First-principles data

Ag12Sn3Sb (space group Pmm2), +1.5% uniaxial strain along [100]
functional: PET-OMat-S (machine-learned potential)
volume per atom: 19.6 Å^3/atom

InSb (indium(III) antimonide)
functional: PET-OMat-S (machine-learned potential)
theoretical Vickers hardness (Hv, empirical model): 2.472 GPa
longitudinal sound speed in the polycrystalline material: 3.321 km/s
isotropic aggregate VS: 1.744 km/s
elastic Debye temperature θD: 175.1 K
experiment: Knoop hardness = 2.16 GPa, longitudinal speed of sound = 3.4 km/s, transverse speed of sound = 1.91 km/s (293 K), Debye temperature = 200 K (zincblende, 0 K)

Al4Te2SeS (space group P3m1, #156)
functional: PET-OMAD-S+D3(BJ) (machine-learned potential)
Voigt–Reuss–Hill shear modulus: 19.85 GPa
modulus of elasticity (Hill average): 50.04 GPa
elastic stiffness constant C11: 86.07 GPa
elastic stiffness constant C12: 24.95 GPa
elastic stiffness constant C13: 16.08 GPa
elastic stiffness constant C33: 45.27 GPa

c-sodium thioantimonate
functional: DFT (r2SCAN)
directional harmonic mean hole mass ⟨1/mh*⟩⁻¹: 0.996 mₑ

Mn2CuAuIn8 (space group P422, #89), -1% uniaxial deformation along [110]
functional: DFT (PBE)
volume per atom: 21.3 Å^3/atom

Mn2P2O7 (manganous pyrophosphate) (space group P21/c, #14), -1.6% equibiaxial strain in (001)
functional: DFT (LDA)
remark: not the ground state
distance from Mn to its farthest first-shell neighbor: 2.269 Å
perpendicular strain ε⊥ along the (001) normal: 2.051 %

AgCu3O2 (space group Cmce, #64), +1% equibiaxial strain in (001)
functional: DFT (r2SCAN)
directional harmonic mean hole mass ⟨1/mh*⟩⁻¹: 0.511 mₑ
strain energy per atom: 0.317 meV per atom
average in-plane stress (tensile positive): 0.295 GPa

Pt2PdNiSi4 (space group Pm, #6), -2.4% equibiaxial strain in (100)
functional: DFT (PBE)
volume per atom: 14.2 Å^3/atom

half-Heusler TiFeSb
functional: DFT (PBE)
remark: doubtful
magnetic moment per atom: 0.32 μB/atom

WV3O8 (space group Cmmm)
functional: MACE-MPA-0 (machine-learned potential)
remark: without LO-TO splitting
highest-frequency Γ mode without LO–TO splitting: 740 cm-1

Li2NbAsO6 (space group R3, #146)
functional: MACE-MPA-0 (machine-learned potential)
Voigt–Reuss–Hill shear modulus: 30.61 GPa
modulus of elasticity (Hill average): 80.75 GPa
elastic stiffness constant C11: 196.4 GPa
elastic stiffness constant C12: 90.78 GPa
elastic stiffness constant C13: 16.25 GPa
elastic stiffness constant C33: 99.69 GPa

CuTlSSe (space group Pmm2)
functional: DFT (r2SCAN)
volume per atom: 24.0 Å^3/atom

IrCoNiAl3 (space group P4mm, #99)
functional: DFT (PBEsol)
remark: doubtful
Drude ħω_p (c-axis component): 4.199 eV

Ba2TiSnO6 (space group Pmm2, #25), under 6 GPa
functional: PET-MAD-S 1.6+D3(BJ) (machine-learned potential)
volume per atom: 12.9 Å^3/atom

Mn2P (dimanganese phosphide) (space group P-62m, #189), without spin polarization
functional: DFT (PBE)
volume per atom: 11.0 Å^3/atom
experiment: Mn2P (P-62m): volume = 12.26 Å³/atom (diffraction)

PbCdSeTe (space group Amm2, #38), under 4 GPa
functional: DFT (PBE)
DOS near EF (about ±0.2 eV): 0.126 states/eV per atom